First-principles data

Q: What does LDA give for L12 Pt3Mn (at 3 GPa)?
A: The total magnetic moment per atom is 1.0 μB per atom.
In the lab, Pt3Mn (Pm-3m) shows a net moment of 1.01 μB/atom (give or take 0.08, on a bulk sample).